Calculated properties

crystal; space group; case; theory; remark; result; measured
orthorhombic VMnAl2B2; No. 38; -; PET-OMat-S (machine-learned potential); -; "G_H 133.2 GPa; Hill-averaged Young's modulus 313.2 GPa"; -
monoclinic SnGe2Te3; No. 8; (100) plane strained biaxially by -2%; PET-OMat-S (machine-learned potential); -; average volume per atom 29 Å^3/atom; -
tetragonal SrVBi2; No. 139; -; DFT-PBEsol; -; "DOS within ~0.2 eV of E_F 0.570 states/eV per atom; spin polarization ratio near the Fermi energy 43.13 %; highest spin magnetic moment among all atomic sites 2.512 Bohr magnetons"; -
HfGeO4; P-4m2; at 16 GPa; DFT-PBE; -; average volume per atom 10 Å^3/atom; HfGeO4 (I41/a) at ambient pressure: volume = 10.34 Å³/atom (diffraction)
monoclinic AlB5P6; No. 8; -; PBE+D3(BJ); -; theoretical minimum vertical band gap 1.552 eV; -
rhombohedral Co3Pd2Ni2; No. 160; -; rVV10; -; net spin moment 1.0 μ_B/atom; -
trigonal GaAlAsSb; No. 156; (0001) plane strained biaxially by -1%; optB88-vdW; -; theoretical minimum vertical band gap 0.154 eV; -
orthorhombic Cs2Pb2Br3I3; No. 47; -; DFT-PBE; -; average electron effective mass 0.19 mₑ; -
tetragonal ordered Sn0.25Si0.25Ge0.5; No. 115; -; DFT-PBE; -; "a-axis length 4.160 angstrom; unit cell dimension c 5.931 angstrom; density ρ 4.726 g cm⁻³; average distance from each atom to its closest neighbor 2.515 angstrom"; -
zinc-blende GaP; F-43m; -; GLLB-SC; doubtful; average electron effective mass 0.31 mₑ; electron mass = 0.35 m_e (zincblende)
orthorhombic ordered Zr0.5Ti0.5Si; No. 31; -; DFT-PBE; -; "a-axis length 3.727 angstrom; b-axis lattice constant 6.770 angstrom; unit cell dimension c 5.183 angstrom; density ρ 4.959 g cm⁻³; average distance from each atom to its closest neighbor 2.544 angstrom"; -
rhombohedral V2WMo2C5; No. 166; -; r2SCAN+rVV10; -; DOS within ~0.2 eV of E_F 0.460 states/eV per atom; -
FePt; Pm-3m; -; DFT-PBEsol; not the ground state; net spin moment 1.7 μ_B/atom; FePt (P4/mmm): saturation moment per atom = 1.7 μB (magnetization)
ScCr3ZnO8; P63mc; -; PBE+U; -; highest spin magnetic moment among all atomic sites 2.600 Bohr magnetons; -
monoclinic Cs4V2S5; No. 8; (010) plane strained biaxially by -0.8%; DFT-PBEsol; -; average volume per atom 39 Å^3/atom; -
VS2; -; sheet, on the lattice of SnS2; DFT-PBEsol; -; work function 6.1 eV; -
orthorhombic ScB7N8; No. 25; -; DFT (LDA); -; DOS within ~0.4 eV of E_F 0.094 states/eV per atom; -
tetragonal Ba2FeNbO6; No. 123; -; DFT-PBEsol; not the ground state; "DOS within ~0.2 eV of E_F 0.255 states/eV per atom; spin polarization ratio near the Fermi energy -43.49 %; highest spin magnetic moment among all atomic sites 3.302 Bohr magnetons"; -
cubic ordered AlSb0.75P0.25; No. 215; -; DFT-PBEsol; -; average volume per atom 27 Å^3/atom; -
rhombohedral BiFeO3; No. 161; -; LAK; "not the ground state; doubtful"; average volume per atom 13 Å^3/atom; volume = 12.40 Å³/atom (10 K, diffraction)
AlAs; -; uniaxially strained by +1.5% along [111], zero transverse strain; MACE-MPA-0 (machine-learned potential); without LO-TO splitting; highest optical phonon frequency at Γ 325 1/cm; unstrained AlAs (zinc blende, F-43m): highest zone-centre phonon = 363 cm⁻¹ (Raman)
monoclinic ZrPtS2Se2; No. 6; at the lattice parameters of TiPtS2Se2; r2SCAN+D3(BJ); -; theoretical minimum vertical band gap 0.658 eV; -
GaAlN2; P3m1; -0.75% biaxial strain in the (0001) plane; HSE06@PBE; -; theoretical minimum vertical band gap 4.028 eV; -
tetragonal Y2InN3; No. 139; -; PET-OMAD-S (machine-learned potential); -; "G_H 103.7 GPa; Hill-averaged Young's modulus 255.3 GPa; elastic stiffness constant C11 293.7 GPa; elastic stiffness constant C12 73.33 GPa; elastic stiffness constant C13 99.52 GPa; elastic stiffness constant C33 293.6 GPa"; -